DFT results

Calculations on IrCoTiSi₆ [P3m1] (P = 4.5 GPa) with DFT-PBE yield a computed bandgap of 0.0 eV.

With DFT-PBE, we obtain for SrSnS₃ [P6₃/mmc] a volume per atom of 26 A^3/atom.

With DFT-PBEsol, we obtain for Ag₅InAsO₆ [P312] (biaxial ε_∥ = +0.5%, (0001) plane) a strain perpendicular to the (0001) plane of -0.374 %.

Calculations on CsCl-type MgAu with DFT-PBE yield a volume per atom of 18 A^3/atom. When it is measured, the volume is 17.48 Å³/atom (diffraction).

With DFT (r2SCAN), we obtain for CdZnSSe [P3m1] (P = 4 GPa) a volume per atom of 23 A^3/atom.

With PET-OMat-S (machine-learned potential), we obtain for Nb₃WO₈ [Cmmm] (biaxial ε_∥ = -1%, (010) plane) a total energy per atom referenced to zero strain of 3.647 meV atom⁻¹ and an average in-plane stress (tensile positive) of -4.954 GPa.

Calculations on NaAgBr2 [P3m1] with DFT-PBE yield a hole effective mass (harmonic mean over directions) of 1.145 m₀.

With rev-vdW-DF2, we obtain for CoAgNi [P3m1] (-1.5% uniaxial strain along [0001]) (remark: doubtful) a computed bandgap of 0.0 eV.

Calculations on NbZrTi₂Si₄ [Pmmm] ([001] axis strained by +2.4%, remaining dimensions unchanged) with DFT-PBE yield a computed bandgap of 0.0 eV.

With optB88-vdW, we obtain for 1T-hafnium disulfide (remark: without LO-TO splitting) a highest Γ-point phonon frequency of 329 1/cm. As measured, it has a highest zone-centre phonon of 337.4 cm⁻¹ (1T, single crystal, 300 K, Raman scattering).

With DFT-PBEsol, we obtain for cesium germanium bromide (CsGeBr₃) [Pm3̄m] (at the lattice parameters of CsSnBr₃) a computed bandgap of 1.0 eV.

Calculations on W₃MoS₈ [P6̄m2] (biaxial ε_∥ = +1.2%, (0001) plane) with PET-OMat-S+D3(BJ) (machine-learned potential) yield a total energy per atom referenced to zero strain of 4.191 meV atom⁻¹ and an average in-plane stress (tensile positive) of 3.127 GPa.

With PET-OMAD-S+D3(BJ) (machine-learned potential), we obtain for InGaNAs [P3m1] a volume per atom of 18 A^3/atom.

With DFT-PBE, we obtain for MnFePtPd [Pmmm] (remark: not the ground state) an a-axis lattice constant of 3.662 Å, a unit cell dimension b of 3.962 Å, a cell length c of 3.987 Å, a ρ of 11.83 g/cm3 and a mean nearest-neighbor separation of 2.698 Å.

Calculations on PbGeCSi [P3m1] with rev-vdW-DF2 yield a density of states within about 0.4 eV of the Fermi energy of 0.206 states/eV per atom.

Calculations on Pb₃ZrTi₂O₉ [P4mm] (-0.5% uniaxial deformation along [001]) with DFT (LDA) yield an average electron effective mass of 0.77 m₀.

Calculations on TaCo₂ [Fd3̄m] with DFT-PBEsol yield a bulk modulus K of 272 GPa.

With GFN1-xTB (tight binding), we obtain for titanium (Ti) [P6/mmm] (biaxial ε_∥ = +1%, (101̄0) plane) a volume per atom of 18 A^3/atom. As measured, unstrained Ti (P63/mmc) has a volume of 17.66 Å³/atom (diffraction).

Calculations on RbPbI₂Br [Pmmm] (P = 1.5 GPa) with optB88-vdW (remark: doubtful) yield an average electron effective mass of 0.23 m₀.

With PET-OMAD-S+D3(BJ) (machine-learned potential), we obtain for In₂TeSe [R3m] a stiffness matrix element C44 of 13.10 GPa and a polycrystalline Poisson's ratio ν (Hill average) of 0.300.

Calculations on wurtzite boron nitride ([112̄0] axis strained by +3%, remaining dimensions unchanged) with DFT-PBEsol yield a computed direct gap E_g,dir of 7.769 eV. In experiments on BN (hexagonal (h-BN), P63/mmc), the smallest direct gap is 6.45 eV (film, doped, 300 K, photocurrent excitation spectroscopy).

Calculations on HfZrSi₂O₈ [Pmm2] with DFT-PBEsol yield an enthalpy of formation of -2.6 eV/atom.

Calculations on Pt2NI [P-4m2] with DFT (r2SCAN) yield a volume per atom of 19 A^3/atom.

With MACE-MPA-0 (machine-learned potential), we obtain for Zr₂HfSnTe₈ [P2/m] an enthalpy of formation of -0.7 eV/atom.